Computed values

Within MS2, lanarkite (Pb₂SO₅) is found to have a calculated minimum direct band gap of 3.358 eV. Within GW (G0W0@PBE), rock-salt NaBr in Fm3̄m (uniaxially strained by +1% along [001]) is found to have a calculated minimum direct band gap of 6.403 eV. Measurements on unstrained NaBr (Fm-3m) find a band gap of 7.4 eV. Hf2GeSiO8 in I-4 was studied in LDA, where its calculated minimum direct band gap equals 4.531 eV. LaYAl2O6 in I-42m was studied in WC, where its calculated minimum direct band gap equals 3.606 eV. Within HSE, Cs₂AgYCl₆ in P4/mmm is found to have a calculated minimum direct band gap of 3.807 eV. Within r2SCAN+D4, 27R-SiC is found to have a calculated minimum direct band gap of 3.629 eV. In the lab, SiC (3C, F-43m) shows a smallest direct gap of 6.0 eV (298 K). Within PBE0@PBE, Rb₂GeS₃ in C2/m (-1% (100) biaxial strain) is found to have a calculated minimum direct band gap of 4.113 eV. wurtzite ZnO in P63mc was studied in GW (G0W0@PBE), where its calculated minimum direct band gap equals 2.039 eV. As measured, it has a band gap of 3.2 eV (300 K). Within PBE+D3(BJ), InGaO₃ in P6₃/mmc is found to have a calculated minimum direct band gap of 1.485 eV. In the lab, InGaO3 (β-Ga2O3 type, C2/m) shows a band gap of 3.3 eV (approximate). Within GLLB-SC, MgCdZn2O4 in Pm (+3.6% uniaxial strain along [010]) is found to have a calculated minimum direct band gap of 2.396 eV. Within PBE0, Mg₄ZnCdO₆ in Pm (+1% (001) biaxial strain) is found to have a calculated minimum direct band gap of 4.816 eV. Within HSE, a sheet of GaS (on the lattice of GaSe) is found to have a calculated minimum direct band gap of 2.705 eV. Within GGA-PBE, an atomically thin sheet of BiAsSe₂Te is found to have a calculated minimum direct band gap of 0.847 eV. NaLiY2S4 in Cm was studied in HSE06@PBE, where its calculated minimum direct band gap equals 2.944 eV. Within vdW-DF-C09, 2H-CuAlO2 in P63/mmc (+2% biaxial strain in the (0001) plane, other dimensions held) is found to have a calculated minimum direct band gap of 2.633 eV. YTaO₄ in P4̄m2 was studied in GW (G0W0@PBEsol), where its calculated minimum direct band gap equals 4.347 eV. Experimentally, YTaO4 (C2/c) has an optical gap of 5.0 eV (single crystal, absorption edge from Tauc plots of polarized transmittance). SnSi₂O₆ in C2 (-0.8% (001) biaxial strain) was studied in GGA-PBE, where its calculated minimum direct band gap equals 3.643 eV. Within HSE, 2H-SnS2 in P-3m1 (+0.5% uniaxial strain along [1-100]) is found to have a calculated minimum direct band gap of 2.344 eV. Experiment gives unstrained SnS2 (CdI2 type, P-3m1) a smallest direct gap of 2.88 eV (single crystal, forbidden direct transitions, optical absorption). Within HSE06@PBE, CsRbHfF₆ in P3m1 (uniaxially strained by +1% along [112̄0]) is found to have a calculated minimum direct band gap of 9.196 eV. Within PBE0@PBE, HfSiC₂ in P6₃mc is found to have a calculated minimum direct band gap of 2.518 eV. Within HSE06@PBE, Ta₂O₅ in Pmm2 (+3% (001) biaxial strain) is found to have a calculated minimum direct band gap of 4.168 eV. As measured, unstrained Ta2O5 (Amm2) has a band gap of 4.0 eV (powder, diffuse reflectance). WSSe in P6̄m2 was studied in r2SCAN+rVV10, where its calculated minimum direct band gap equals 1.655 eV. Experimentally, WSSe (alloy, P63/mmc) has an optical gap of 1.77 eV (1 layer, micro-photoluminescence peak). GaAs (-1% (110) biaxial strain) was studied in HSE06@PBE, where its calculated minimum direct band gap equals 1.332 eV. As measured, unstrained GaAs (F-43m) has a band gap of 1.42 eV (300 K). Zn₂SnSiO₆ in R3 was studied in PBE0@PBE, where its calculated minimum direct band gap equals 4.760 eV. Within HSE06@PBE, K4CdP2 in R-3m (+0.8% uniaxial strain along [11-20]) is found to have a calculated minimum direct band gap of 1.536 eV. Within HSE06@PBE, Na₂Bi₂Se₃S in Imm2 is found to have a calculated minimum direct band gap of 0.991 eV. hexagonal Na₃P was studied in HSE, where its calculated minimum direct band gap equals 1.128 eV. Within GGA-PBE, HfZrO4 in Pc (+2.25% uniaxial strain along [001]) is found to have a calculated minimum direct band gap of 3.982 eV. PbSrTi₂O₆ in Amm2 was studied in GGA-PBE, where its calculated minimum direct band gap equals 2.545 eV. beta-quartz SiO₂ (+2% (101̄0) biaxial strain) was studied in LDA, where its calculated minimum direct band gap equals 5.630 eV. Measurements on unstrained SiO2 (P42/mnm) find an optical gap of 8.75 eV (single crystal, 290 K, optical absorption threshold). Ag5SbS4 in Cmc21 was studied in HSE06@PBE, where its calculated minimum direct band gap equals 1.299 eV. In the lab, it shows a band gap of 1.6 eV (stephanite). Within GW (G0W0@PBE), Al3PAs2 in I-4m2 is found to have a calculated minimum direct band gap of 2.483 eV.